DFT-HSE06 predicts that In2Se2S (space group P61) has a V/N of 28.8 A^3/atom.
DFT-r2SCAN predicts that CdInAsS (space group R3m) has a r2SCAN λep at a hole doping of 0.1 h⁺/atom of 0.35, a logarithmic average phonon frequency ω_log at 0.1 holes per atom in r2SCAN of 8.4 meV, a superconducting Tc from an anisotropic r2SCAN calculation at a hole concentration of 0.1 per atom of 0.2 K and a r2SCAN-calculated critical temperature for superconductivity at a hole doping level of 0.1 per atom of 0.1 K.
r²SCAN+rVV10 predicts that BiGeTe3 (space group P-31m, No. 162) has a V/N of 34.0 A^3/atom.
Boltzmann equation in r²SCAN, with Nb's mass set to 180.9 predicts that Sr2ErNbO6 (strontium erbium niobium oxide) (space group P21/c, No. 14) (temperature: 300, mass of: Nb, mass: 180.9) has an off-diagonal share of the phonon thermal conductivity at 300 K from r2SCAN Boltzmann transport with one atomic species assigned a different mass of 16.00 %, a 4-phonon to total scattering rate ratio τ_4ph⁻¹/τ_tot⁻¹ for heat-carrying modes with one element's mass rescaled (phonon BTE, r2SCAN, 300 K) of 11.0 %, a phonon MFP at 50% κL accumulation at 300 K from the r2SCAN BTE with the atomic mass of one element modified of 17.7 nm, a κph,a (300 K, r2SCAN BTE, modified mass for one atomic species) of 3.10 W/m·K, a phonon thermal conductivity along the b axis at T = 300 K from r²SCAN Boltzmann transport calculations with the mass of one atomic species modified of 3.09 W/m·K and a lattice thermal conductivity along the c axis at 300 K (BTE, r2SCAN, one element's mass modified) of 3.30 W/m·K.
DFT-HSE06 gives Bi2ClO4Tm (space group P4/mmm, No. 123) (remark: 4f levels left out) a calculated minimum direct energy gap of 2.75 eV.
r²SCAN+rVV10 gives Ta3Se (tantalum selenide) (space group P4/nmm, No. 129) a net spin moment of 0.00 μB per atom.
Boltzmann equation in r²SCAN+U, with Ga's mass set to 52 gives GaVO4 (gallium vanadium oxide) (space group Cmcm, No. 63) (temperature: 300, mass of: Ga, mass: 52.0) an orientation-averaged phonon thermal conductivity at 300 K from the Boltzmann transport equation using r²SCAN+U and a modified mass for one element of 13.59 W/m·K, a phonon thermal conductivity κph in the best heat-conducting direction at 300 K with the mass of one atomic species altered (Boltzmann transport, r2SCAN with a Hubbard U correction) of 16.48 W/m·K, a κ_lat along the lowest-conductivity axis (T = 300 K, BTE, r²SCAN+U, mass of one atomic species changed) of 11.72 W/m·K, a ratio of κph in the most conductive direction to that in the least conductive at 300 K with one element assigned a different mass (BTE, r2SCAN with Hubbard U) of 1.41, a r2SCAN+U BTE mean phonon thermal conductivity κph at 300 K with no isotope disorder and the mass of one element substituted of 13.65 W/m·K and a r2SCAN+U BTE mode-averaged phonon linewidth normalized by frequency at 300 K with mass substitution on one element of 1.52 %.
DFT-r2SCAN predicts that ThNF (space group R-3m) has an enthalpy of formation of -3.14 eV atom⁻¹.
DFT-r2SCAN gives the Li-Th-Zn compound Li2Th2Zn15 (space group R-3m, No. 166) an enthalpy of formation of -0.28 eV atom⁻¹.
DFT-r2SCAN predicts that NiNb3S6 (space group P6322) has an enthalpy of formation of -1.19 eV atom⁻¹.
BSE on r²SCAN gives BaCdF4 (barium cadmium fluoride) (space group Cmc21, No. 36) a fluorine K-edge XANES linear dichroic signal of 2.95 Mb and an energy of the first F K-edge peak below the conduction band minimum (BSE) of 0.9 eV.
r²SCANh gives rhombohedral Al3B4NdO12 (remark: 4f moments left out) a net spin moment of 0.00 μB per atom.
DFT-r2SCAN gives GeO8Pb3 (space group Immm, No. 71) a net spin moment of 0.00 μB per atom.
r²SCAN, with independent particles predicts that Fe7Ni5 (space group Cmmm) has a k (film, λ = 365 nm) of 3.13 and a film refractive index at 365 nm of 2.07.
DFT-r2SCAN gives Zr2Ir3Si5 (space group Ibam) a V/N of 15.7 A^3/atom.
strained cells' stresses (r²SCAN+rVV10) gives CdInAlTe4 (cadmium indium aluminum telluride) (space group I-4, No. 82) (temperature: 900, carriers: electrons, doping: 19) a longitudinal elastic constant cl (input to AMSET) of 54 GPa.
Measurements on GeS2 (amorphous) find a shear modulus of 6.06 GPa (glass, listed for glass transition range) and a Young's modulus of 20 GPa. r²SCAN+rVV10 gives GeS2 (space group P42/nmc) a shear modulus of elasticity of 19 GPa and a Young's modulus of 49 GPa.
DFT-r2SCAN gives the Os-Pt compound OsPt4 (space group R-3m, No. 166) a net spin moment of 0.00 μB per atom.
DFT-r2SCAN gives CdCu2S2Se2Si (space group C2, No. 5) an electronic part of the relative permittivity (εel) of 7.55, a lowest Γ-point optical vibrational wavenumber of 54 cm^-1 and a maximum phonon frequency ω_max at Γ (with NAC) of 509 cm^-1.
DFT-r2SCAN gives the Pt-Cu compound Pt2Cu (space group Pnma, No. 62) an enthalpy of formation of -0.13 eV atom⁻¹.
Meep, on r²SCAN gives CHfNZr (space group R3m, No. 160) an extinction ratio of the wire grid at 365 nm of 16.0 dB and a transmission of the wire grid at 365 nm of 71 %.
HSE06 with independent particles, at 589 nm predicts that HLi4N (space group I41/a, No. 88) (wavelength: 589) has a n at 589 nm (HSE06, for ħω < direct Eg) of 2.16 and a HSE06 birefringence at 589 nm (if below the direct band gap) of 0.141.
As measured, ClCs (Pm-3m) has a band gap of 8.3 eV (ClCs type, mostly low-temperature values). PBE0 gives alpha-ClCs a calculated bandgap energy of 7.15 eV.
DFT-HSE06 gives Cu3Se2Te2V (space group Cmm2, No. 35) a calculated minimum direct energy gap of 1.54 eV.
strained cells' levels (r²SCAN, without spin-orbit coupling) predicts that ternary skutterudite Ge3Rh2S3 has a valence-band deformation potential of 3.1 eV.
DFT-r2SCAN predicts that RaY2F8 (radium yttrium fluoride) (space group C2/m, No. 12) has a calculated minimum direct energy gap of 8.01 eV.
r²SCAN with the coupling to phonons gives RhAs (space group Pnma) an electronic heat capacity coefficient calculated with r2SCAN, after any correction for spin-orbit interaction of 2.86 mJ/(mol K²).
DFT-r2SCAN gives Ca2CuSi (calcium copper silicide) (space group Amm2, No. 38) a bulk modulus B0 of 48 GPa.
Measurements on Zn2TiO4 (alloy, Fd-3m) find a static permittivity of 20 (dielectric resonator). r²SCANh predicts that Zn2TiO4 (space group P4322) has a total (electronic + ionic) dielectric constant of 20.9.
r²SCAN+rVV10 predicts that ordered Hg0.25Zn0.75Te (space group Pmn21, No. 31) has an enthalpy of formation of -0.43 eV atom⁻¹.
r²SCAN+rVV10 gives Cd2CuGaS2Se2 (space group Cm, No. 8) a V/N of 24.3 A^3/atom.
an independent-particle absorption spectrum (r²SCAN, shifted to HSE06's gap) gives Bi14MoO24 (bismuth molybdenum oxide) (space group P1, No. 1) (gap: HSE06, wavelength: 589, thickness: 500) a calculated absorption onset offset E_onset − Eg of 0.16 eV, a n(589 nm) of 2.34 and a Δn(589 nm) of 0.013.